crystal; symmetry; functional; result; measured
titanium monoboride (TiB); Immm; DFT (r2SCAN); atomic volume 11 Å³ per atom; TiB (Pnma): volume 10.67 Å³/atom (diffraction)
HfLu2S6Sn; R3; hybrid DFT (HSE06); calculated E_g 2.1 eV; -
BaO8Si3Sr; P21/c; DFT (r2SCAN); atomic volume 15 Å³ per atom; -
ZrPt; P4/nmm; DFT (r2SCAN); atomic volume 19 Å³ per atom; ZrPt (Pm-3m): volume 18.13 Å³/atom (diffraction)